crystal, symmetry, system, measured, functional, remark, result
C₂Si₃, Cm, -3.6% uniaxial deformation along [100], -, optB88-vdW, -, density of states within about 0.2 eV of the Fermi level 0.110 states/eV per atom
HfZrSiGe, Pm, "(001) biaxial strain, ε = -2%", -, r2SCAN meta-GGA, -, volume 17 Å³ per atom
Ge₇C, P3m1, -, -, PET-MAD-S 1.6 (machine-learned potential), -, shear modulus (Hill average) 47.32 GPa; Young's modulus (Hill average) 117.9 GPa; elastic constant C11 140.6 GPa; elastic constant C12 48.93 GPa; elastic constant C13 34.98 GPa; elastic constant C33 179.5 GPa
Ni₄TiSi₃, R3, -, -, DFT (PBE), -, volume 12 Å³ per atom
Fe3GaO6, R3, "+1% biaxial strain in the (0001) plane, other dimensions held", -, MACE-MPA-0 (machine-learned potential), -, "energy relative to the unstrained cell 2.527 meV/atom; mean in-plane stress, positive in tension 3.832 GPa"
cubic Mg₂Ge, -, -, "shear modulus = 46.9 GPa (single crystal, isotropic average of measured single-crystal elastic constants), C11 = 117.9 GPa, C12 = 23 GPa, C44 = 46.5 GPa", PET-OMAD-S (machine-learned potential), -, shear modulus (Hill average) 35.30 GPa; Young's modulus (Hill average) 85.25 GPa; elastic constant C11 95.55 GPa; elastic constant C12 25.04 GPa; elastic constant C44 35.34 GPa; Poisson's ratio (Hill average) 0.207
Mg₂Cd₂HgS₅, R3m, -2.25% uniaxial deformation along [0001], -, DFT (PBEsol), -, lattice constant a 4.115 Å; lattice constant c 48.69 Å; density 4.424 g/cm³; mean distance to the nearest neighbour 2.475 Å; shortest distance from S to its first shell of neighbours 2.427 Å; longest distance from S to its first shell of neighbours 2.536 Å
PbSi₂Ge₃, I-4m2, -, -, SevenNet-l3i5 (machine-learned potential), without LO-TO splitting, highest zone-center phonon 348 cm⁻¹
Sc₃SiVO₉, P6₃, -, -, PBE+U, -, largest spin moment on one atom 0.000 μB
LiZnSb, P4/nmm, "(100) biaxial strain, ε = +1%", -, r2SCAN meta-GGA, -, volume 21 Å³ per atom
Hf3ZrSe8, Pmm2, -, -, LAK, doubtful: it includes the strain energy of another functional's geometry, formation energy -1.1 eV per atom
MoSTe, R3m, "(0001) biaxial strain, ε = +1.2%", -, rev-vdW-DF2, -, "energy relative to the unstrained cell 3.785 meV/atom; mean in-plane stress, positive in tension 2.284 GPa"
ZrMo₂SnS₈, P2, -, -, MS2, doubtful: it includes the strain energy of another functional's geometry, formation energy -0.7 eV per atom
FeTi₂Te₃Se, Cm, -, -, DFT (PBEsol), -, formation energy -0.6 eV per atom
Mo₃Sb₇, Im-3m, -, -, revTPSS, doubtful: it includes the strain energy of another functional's geometry, formation energy -0.1 eV per atom
CaPb2AsBi, P3m1, -, -, PET-OMAD-S (machine-learned potential), without LO-TO splitting, highest zone-center phonon 121 cm⁻¹